Calculated properties

Compound, Space group, Case, Method, Remark, Result, measured
TaNb5As2P4, Imm2, -3% biaxial strain in the (001) plane, hybrid DFT (HSE06), -, computed bandgap energy 0.0 eV, -
Nb3Ni, Pm-3n, on the lattice of Nb3Pt, DFT (PBEsol), -, net magnetization 0.0 Bohr magnetons per atom, -
V4In2CO, P-3m1, -, SOGGA, -, electronic density of states near the Fermi level (within about 0.2 eV) 0.755 states/eV per atom, -
Hf2Al, P-62m, -, PET-MAD-S 1.6 (machine-learned potential), -, arithmetic mean of the Voigt and Reuss shear moduli 46.40 GPa; VRH-averaged elastic modulus E 120.0 GPa; elastic stiffness c11 134.6 GPa; elastic stiffness c12 56.78 GPa; elastic stiffness c13 83.33 GPa; elastic stiffness c33 178.6 GPa, -
KNaS2O5, P21/m, -, DFT (PBEsol), -, atomic volume 18 A^3/atom, -
Sr2GaNbO6, I4/m, -, hybrid DFT (HSE06), -, computed lowest direct band-gap energy E_dir 5.048 eV, "band gap = 3.8 eV (powder, diffuse reflectance)"
GeSi5, P3m1, -, DFT (PBEsol), -, directionally averaged hole effective mass (harmonic mean) 0.194 m_0; arithmetic mean of the Voigt and Reuss shear moduli 60.41 GPa; VRH-averaged elastic modulus E 148.0 GPa; elastic stiffness c11 178.1 GPa; elastic stiffness c12 50.41 GPa, -
ordered Li3Sb0.5As0.5, P4/mmm, 1 + 1 superlattice, PET-OMAD-S (machine-learned potential), -, atomic volume 16 A^3/atom, -
silicon(IV) fluoride, I-43m, at 6 GPa, PET-OMat-S+D3(BJ) (machine-learned potential), without LO-TO splitting, highest-frequency Γ mode without LO–TO splitting 950 cm⁻¹, -
CaZnGe, P63/mmc, -, DFT (r2SCAN), -, enthalpy of formation -0.6 eV atom⁻¹, -
Ti2Mo2C3, C2/m, +1.5% biaxial strain in the (001) plane, PET-OMat-S (machine-learned potential), -, lowest Γ-point phonon frequency excluding acoustic modes (imaginary reported as negative) 172.4 cm⁻¹, -
ZrTiZn, P4/nmm, -, hybrid DFT (HSE06), -, atomic volume 18 A^3/atom, -